MACE-MPA-0 (machine-learned potential) run on CdSb₂ in I4₁22, under biaxial strain of -0.75% in the (110) plane (remark: without LO-TO splitting) finished: top zone-centre optical mode = 152 cm-1
DFT (r2SCAN) run on ZnSiO3 in R32 (remark: without LO-TO splitting) finished: top zone-centre optical mode = 824 cm-1
MACE-MPA-0 (machine-learned potential) run on In3Ga2As5 in R3m (remark: without LO-TO splitting) finished: top zone-centre optical mode = 242 cm-1 [lab value: In0.6Ga0.4As (alloy, F-43m): highest zone-centre phonon 255 cm⁻¹ (far-infrared reflectivity)]
rVV10 run on CrGa2S4 in P-3m1, +1.5% biaxial strain in the (0001) plane, other dimensions held (remark: without LO-TO splitting) finished: top zone-centre optical mode = 335 cm-1
DFT (r2SCAN) run on Cl₂CsI in P6₃/mmc, constrained to the RbICl₂ lattice (remark: without LO-TO splitting) finished: top zone-centre optical mode = 293 cm-1
PET-MAD-S 1.6 (machine-learned potential) run on NiAs-type PdTe (remark: without LO-TO splitting) finished: top zone-centre optical mode = 156 cm-1
DFT (r2SCAN) run on AuZr in P4/nmm (remark: without LO-TO splitting) finished: top zone-centre optical mode = 213 cm-1
rev-vdW-DF2 run on 3R-Se₂Ta (remark: without LO-TO splitting) finished: top zone-centre optical mode = 246 cm-1
PET-OMat-S (machine-learned potential) run on HfTaRh6 in P4/mmm (remark: without LO-TO splitting) finished: top zone-centre optical mode = 221 cm-1
PET-OMat-S (machine-learned potential) run on KS in P6₃/mmc (remark: without LO-TO splitting) finished: top zone-centre optical mode = 440 cm-1
DFT (r2SCAN) run on Mg2ZnC3N6 in C2/m, at 4 GPa (remark: without LO-TO splitting) finished: top zone-centre optical mode = 2149 cm-1
DFT (PBEsol) run on wurtzite-derived Mg₂N₃Sb in Cmc2₁, ε_[001] = -1.6%, uniaxial (remark: without LO-TO splitting) finished: top zone-centre optical mode = 736 cm-1
DFT (r2SCAN) run on Al₂BaO₆Pb in R3̄ (remark: without LO-TO splitting) finished: top zone-centre optical mode = 605 cm-1
DFT (r2SCAN) run on Ag2CdGeSeTe3 in Cm, -1% uniaxial strain along [100] (remark: without LO-TO splitting) finished: top zone-centre optical mode = 241 cm-1
DFT (PBEsol) run on Pb2Sn2Se2STe in Cm, +1% biaxial strain in the (001) plane (remark: doubtful: differences from other cells or methods may come from unequal k-meshes, smearings or other settings; without LO-TO splitting) finished: top zone-centre optical mode = 166 cm-1
DFT (r2SCAN) run on CoNbSi₂Ti in I4̄m2, external pressure of 5 GPa (remark: without LO-TO splitting) finished: top zone-centre optical mode = 575 cm-1